PET-OMat-S (machine-learned potential) gives BiFe₂O₆Ru (R3) a Voigt–Reuss–Hill shear modulus of 47.85 GPa, a VRH-averaged elastic modulus E of 129.1 GPa, an elastic constant C11 of 238.7 GPa, an elastic constant C12 of 134.3 GPa, an elastic constant C13 of 102.8 GPa and an elastic constant C33 of 163.9 GPa.
r²SCAN+rVV10 predicts that 1T-HfSe₂ (P-3m1) has a calculated VBM–CBM gap of 0.8 eV. In experiments on it, the band gap is 1.1 eV.
PW91 predicts that ordered Sn₀.₅Si₀.₅O₂ (Cmmm) (+0.75% biaxial strain in the (010) plane) has a volume of 11 Å^3/atom.
LAK predicts that Al₁₀CoTa (R-3) has a D(E) averaged from about 0.4 eV below to about 0.4 eV above EF of 0.318 states/eV per atom.
GGA-PBE predicts that EuGd₂O₃ (Imm2) (+1.5% uniaxial strain along [100]) has a unit-cell parameter a of 3.888 Å, a unit-cell parameter b of 11.47 Å, a c-axis lattice parameter of 5.378 Å, a density ρ of 7.126 g/cm^3, a ⟨dNN⟩ of 2.309 Å and a minimum first-shell distance around Gd of 2.275 Å.
PBE0@PBE predicts that perovskite InLaO₃ has a calculated VBM–CBM gap of 4.8 eV.
PBE+D3(BJ) gives 4H-ZnS (P63mc) (started as P63mc (form 2)) (remark: doubtful: it includes the strain energy of another functional's geometry) a formation energy per atom of -0.9 eV per atom. Experiment gives ZnS (sphalerite, F-43m) a formation enthalpy of -1.051 eV/atom (298 K).
GGA-PBEsol gives CdHg₂Sr (Fm-3m) a D(E) averaged from about 0.2 eV below to about 0.2 eV above EF of 0.483 states/eV per atom and an average Fermi velocity of 8.664 10⁵ m/s.